First-principles data

compound	symmetry	case	theory	remark	result	experiment
Pb2ZrTiO6	I4mm	-2.4% biaxial strain in the (001) plane	r2SCAN	doubtful	lattice constant c 8.879 Å; shortest distance from Zr to its first shell of neighbours 1.919 Å; longest distance from Zr to its first shell of neighbours 2.693 Å; strain normal to the (001) plane 6.148 %	-
trigonal tellurium	-	biaxially strained by +0.5% in the (10-10) plane	PBE+D3(BJ)	-	energy relative to the unstrained cell 0.324 meV/atom; mean in-plane stress, positive in tension 0.338 GPa	-
W2MoS3Se3	Cm	-	HSE06@PBE	-	computed band gap 1.29 eV	-
HfNbTi2O8	C222	-	PBEsol	-	net moment 0.04 μB/atom	-
GeSSe	P3m1, #156	+1% axial strain along [1-100] at fixed cross-section	PBE+D3(BJ)	without LO-TO splitting	top optical phonon 347 cm-1	-
Cu2NI	P-4m2, #115	-	SevenNet-l3i5 (machine-learned potential)	doubtful: it relaxed to a cell whose proportions differ from the given one's by over 8%	elastic constant C11 166.1 GPa; elastic constant C12 58.09 GPa; elastic constant C13 49.46 GPa; elastic constant C33 127.6 GPa; elastic constant C44 -11.39 GPa	-
L12 PtNi3	Pm-3m, #221	-	PBE	doubtful	density of states within about 0.2 eV of the Fermi level 1.622 states/eV per atom; mean Fermi velocity 2.324 10⁵ m/s	-
ordered W0.5Mo0.5S1.75Se0.25	-	isolated sheet, biaxial strain ε∥ = +1%	PBEsol	doubtful	electron affinity 4.15 eV	-
ordered LiHgSnSb1.5As0.5	Fmm2, #42	-	r2SCAN	-	density of states within about 0.2 eV of the Fermi level 0.193 states/eV per atom	-
NbAg	P4/mmm	-	PET-OMAD-S (machine-learned potential)	-	volume 16.8 Å³/atom	-
ordered Zn2Sn0.5Si0.5O4	I-4, #82	in the unit cell of Zn4GeSiO8	PBEsol	-	elastic constant C11 98.54 GPa; elastic constant C12 95.74 GPa; elastic constant C13 85.12 GPa; elastic constant C33 122.2 GPa; elastic constant C44 34.51 GPa	-
ordered Mg0.5Zn0.5O	R-3m, #166	biaxially strained by +2% in the (0001) plane	rigid-ion Morse (force field)	-	energy relative to the unstrained cell 8.134 meV/atom; mean in-plane stress, positive in tension 6.785 GPa	-
BaCa2PAs	P4mm, #99	biaxially strained by -1.6% in the (100) plane	PBE	-	lattice constant c 7.114 Å; density 2.991 g/cm³; mean distance to the nearest neighbour 2.855 Å; shortest distance from P to its first shell of neighbours 2.726 Å; longest distance from P to its first shell of neighbours 3.015 Å; strain normal to the (100) plane 0.936 %	-
chalcopyrite AGS	-	biaxially strained by +2% in the (001) plane	PBE+D3	-	volume 21.4 Å³/atom	unstrained AgGaS2 (I-42d): volume = 21.15 Å³/atom (diffraction)
B2 MgAg	Pm-3m, #221	biaxially strained by +1.5% in the (001) plane	EAM (force field)	-	lowest optical phonon at the zone centre (negative if imaginary) 226.7 cm⁻¹	-
Na4FeB2O6	Pnnm, #58	-	PBE+U	-	largest spin moment on one atom 3.750 μB	-
CsCl-type ZrRu	-	pressurized to 20 GPa	MS2	-	density of states within about 0.2 eV of the Fermi level 0.277 states/eV per atom; mean Fermi velocity 7.786 10⁵ m/s	-
In6WO12	R-3, #148	-0.5% uniaxial strain parallel to [1-100]	SevenNet-l3i5+D3(BJ) (machine-learned potential)	-	energy relative to the unstrained cell 0.137 meV/atom; uniaxial stress, positive in tension -0.689 GPa	-
ordered Mg0.5Cd0.5Cl2	-	isolated sheet, uniaxially strained in-plane by +1%, normal to a shortest lattice vector	PBE+D3(BJ)	-	electron affinity 3.50 eV	-
Pb2CuZnO4	P4/mmm	on the lattice of Pb2CuCdO4	r2SCAN	-	density of states within about 0.2 eV of the Fermi level 0.095 states/eV per atom	-
W3Ge2Si4	Cm, #8	biaxially strained by +2.25% in the (001) plane	r2SCAN	-	density of states within about 0.2 eV of the Fermi level 0.130 states/eV per atom; energy relative to the unstrained cell 21.07 meV/atom; mean in-plane stress, positive in tension 10.39 GPa	-
ordered Ge0.5Si0.5O2	Cmmm, #65	+3% uniaxial strain parallel to [010]	PBEsol	-	volume 8.8 Å³/atom	-
silicon(IV) oxide	Pccn, #56	biaxially strained by +2% in the (100) plane	PBEsol	-	hole mass (harmonic mean over directions) 2.565 m_e; energy relative to the unstrained cell 6.435 meV/atom; mean in-plane stress, positive in tension 3.853 GPa	-
rhombohedral KO3I	-	-	PBEsol	-	mean electron mass 0.46 m_e	-
hafnium germanate	Pmmn, #59	-	PBEsol	without LO-TO splitting	top optical phonon 772 cm-1	-
Sn8SiC	Imm2, #44	-	r²SCAN+rVV10	-	energy of formation 0.39 eV/atom	-
BaSrHgAs2	P3m1, #156	-	PBEsol	doubtful	density of states within about 0.2 eV of the Fermi level 0.105 states/eV per atom	-
Ru2PtCoAl	I4mm, #107	-	PBEsol	doubtful	net moment 0.35 μB/atom	-
metallic rhodium	-	pressurized to 5 GPa	MS2	-	volume 13.4 Å³/atom	Rh (Fm-3m) at ambient pressure: volume = 13.75 Å³/atom (diffraction)
ordered SrZr0.5Ti0.5O3	Pmm2, #25	-	PBEsol	-	volume 13.1 Å³/atom	-
ordered Ga0.5Al0.5N	P3m1, #156	-2.25% axial strain along [11-20] at fixed cross-section	LDA	-	mean distance to the nearest neighbour 1.882 Å; shortest distance from Ga to its first shell of neighbours 1.903 Å; longest distance from Ga to its first shell of neighbours 1.933 Å	-
ReSTe	F-43m, #216	applied [001]–[110] shear of +4.5%	HSE06	doubtful: the step to a band edge, which was taken from another method's bands, may not hold here	computed band gap 0.27 eV	-